r2SCAN meta-GGA run on tetragonal GaZnCu2Te4 in I-42m, tetragonal finished: electronic DOS in a window of about ±0.4 eV centered on the Fermi energy = 0.435 states/eV per atom
r2SCAN meta-GGA run on PbSe in P63/mmc finished: cell volume per atom = 29.9 A^3/atom [expt.: PbSe (Fm-3m): volume = 28.67 Å³/atom (298 K, diffraction)]
HSEsol run on monoclinic GaCrCu2O4 in C2/m, monoclinic, cadmium-on-copper substitution, 1 in every 8 substituted finished: calculated widest gap in the density of states around EF = 1.547 eV, calculated E_gap (HOMO-LUMO) = 0.519 eV, total spin moment ms of the cell = 1 μB, highest spin magnetic moment among all atomic sites = 2.586 μB [expt.: CuGa0.5Cr0.5O2 (alloy, rhombohedral delafossite, R-3m): band gap = 2.79 eV (film, 300 K, UV-Vis transmittance)]
HSE06 hybrid DFT run on CdSiP2 chalcopyrite, vanadium-on-cadmium substitution, 1 in every 10 substituted finished: calculated E_gap (HOMO-LUMO) = 1.325 eV, total spin moment ms of the cell = 3 μB, highest spin magnetic moment among all atomic sites = 2.481 μB
HSE06 hybrid DFT run on orthorhombic CuSr2O3 in Immm, orthorhombic, boron-on-copper substitution, 1 in every 5 substituted (remark: doubtful: the average over energy may be far from the value at the Fermi level itself, and can even change the other way) finished: electronic DOS in a window of about ±0.4 eV centered on the Fermi energy = 0.094 states/eV per atom
mBJ run on WO3 in P4/nmm, Fe substituting for W, 25% Fe finished: calculated widest gap in the density of states around EF = 0.716 eV, calculated E_gap (HOMO-LUMO) = 0.000 eV [expt.: undoped WO3 (P21/c): band gap = 2.6 eV]
PET-OMAD-S (machine-learned potential) run on orthorhombic Al3CuPt4 in Fmmm, orthorhombic finished: bulk modulus B = 193 GPa
BEEF-vdW run on cubic Cu5Pd5B2 in F-43m, cubic, neutral vacant palladium site (14-fold site), cell size N_atoms = 24 finished: electronic DOS in a window of about ±0.4 eV centered on the Fermi energy = 0.320 states/eV per atom
HSE06 hybrid DFT run on La2Pd4AuSb3 in P-4m2, neutral Sb interstitial, 30-atom cell, from the pure elements (remark: doubtful: it includes the strain energy of another functional's geometry) finished: formation energy = 2.20 eV
rev-vdW-DF2 run on tetragonal ZnW2Ti3(110) slab in P4/mmm, tetragonal, film thickness 9.0 Å finished: electronic DOS in a window of about ±0.2 eV centered on the Fermi energy = 1.349 states/eV per atom
rSCAN run on orthorhombic ZnCd5Se5Te in Pmm2, orthorhombic finished: calculated widest gap in the density of states around EF = 0.832 eV, calculated E_gap (HOMO-LUMO) = 0.832 eV
PET-OMAD-S (machine-learned potential) run on triclinic Cd7S6Se in P1, triclinic, indium-on-cadmium substitution (site 4 of 7), 1 in every 14 substituted finished: substitution energy = 0.41 eV
HSE06 hybrid DFT run on hexagonal AuTi6As2(10-10) slab in P-62m, hexagonal, film thickness 18.2 Å finished: electron work function = 4.14 eV
r2SCAN meta-GGA run on orthorhombic AlIn7As8 in Pmm2, orthorhombic, neutral arsenic antisite on the indium site (site 3 of 5), cell size N_atoms = 32 finished: calculated E_gap (HOMO-LUMO) = 0.000 eV
r²SCAN+rVV10 run on beta-BiFeO3 in Pnma, (100) surface, 8.3 Å film (remark: not the ground state; doubtful: the result may have an error that comes from the set-up or the analysis) finished: highest spin magnetic moment among all atomic sites = 4.046 μB
PBEsol+DMFT run on ZrMoO5 in C2/c, H substituting for O (site 2 of 3), 1 in 20 finished: long-time d-shell moment in the paramagnet (maximum over sites) = 0.895 μB, maximum equal-time d-shell moment = 1.699 μB
r2SCAN meta-GGA run on monoclinic Ag3Sc3Mg2 in C2/m, monoclinic, neutral vacant scandium site (next to 8 Ag and 6 Sc), cell size N_atoms = 32 finished: average displacement of first-nearest-neighbor atoms away from the defect site = 0.038 Å, maximum change in position of a host atom = 0.756 Å
DFT (PBEsol) run on orthorhombic Rh3TiZr2 in Immm, orthorhombic, neutral zirconium interstitial, 36-atom host supercell, chemical potentials taken from the elemental phases finished: formation energy = 4.49 eV
vdW-DF3-opt1 run on orthorhombic RuC2 in Pmmn, orthorhombic finished: cell volume per atom = 9.5 A^3/atom
r2SCAN meta-GGA run on SrCaInN in Cmcm, (001) surface, 7.4 Å film finished: electronic DOS in a window of about ±0.2 eV centered on the Fermi energy = 0.443 states/eV per atom
DFT (PBEsol) run on tetragonal YOCl in P4/nmm, tetragonal finished: cell volume per atom = 16.3 A^3/atom [expt.: volume = 16.75 Å³/atom (diffraction)]
HSE12s run on HfZrSn in Pnma, neutral Hf-on-Sn antisite, 24-atom cell finished: electronic DOS in a window of about ±0.4 eV centered on the Fermi energy = 0.645 states/eV per atom
r2SCAN meta-GGA run on cubic AuNb3 in Pm-3n, cubic, lithium-on-niobium substitution, 1 in every 24 substituted finished: electronic DOS in a window of about ±0.4 eV centered on the Fermi energy = 1.014 states/eV per atom
HSE06 hybrid DFT run on tetragonal NiCo2Ru in P4/mmm, tetragonal, neutral vacant cobalt site, cell size N_atoms = 32 finished: total spin moment ms of the cell = 53.46 μB, highest spin magnetic moment among all atomic sites = 2.306 μB
MACE-MPA-0 (machine-learned potential) run on BaSrRu2Ir2O12 in C2 finished: arithmetic mean of the Voigt and Reuss shear moduli = 29.24 GPa, E_VRH = 78.44 GPa, highest zone-center phonon frequency of the computed cell = 571.1 cm-1, energy relative to the composition-weighted average of SrRuIrO6 and BaRuIrO6 in their P312 forms = 3.849 meV/atom, Hill-averaged Poisson ratio = 0.342, vL (polycrystal) = 4.471 km/s
r2SCAN meta-GGA run on SrCo6S8 in R-3, neutral Co vacancy, 30-atom cell, from the pure elements finished: formation energy = 1.10 eV
r²SCAN+rVV10 run on monoclinic PtHf4S10 in C2/m, monoclinic, ultrathin sheet, N = 2 layers finished: CBM depth below vacuum = 5.12 eV
r2SCAN meta-GGA run on trigonal Ga2CdSiO6 in P-3m1, trigonal, neutral gallium antisite on the silicon site, 40-atom host supercell, chemical potentials taken from the elemental phases finished: formation energy = 1.85 eV
DFT (PBEsol) run on tetragonal Ca5Ba4 in I4/mmm, tetragonal, strontium-on-barium substitution, 1 in every 12 substituted finished: electronic DOS in a window of about ±0.4 eV centered on the Fermi energy = 1.517 states/eV per atom
PET-OMat-S (machine-learned potential) run on monoclinic SnZnAgCuS4 in P21, monoclinic finished: enthalpy of formation = -0.39 eV atom⁻¹
r2SCAN meta-GGA run on cubic Sn3Fe13 in Pm-3m, cubic finished: crystal density = 8.433 g/cm^3, ⟨dNN⟩ = 2.511 Å, lattice parameter a = 5.973 Å, average distance from Sn to its 8 nearest neighbors = 2.642 Å
HSE06 hybrid DFT run on orthorhombic Ag25Ge2 in Immm, orthorhombic, near pair (remark: doubtful: it includes the strain energy of another functional's geometry) finished: defect–defect interaction energy (negative if attractive) = 0.080 eV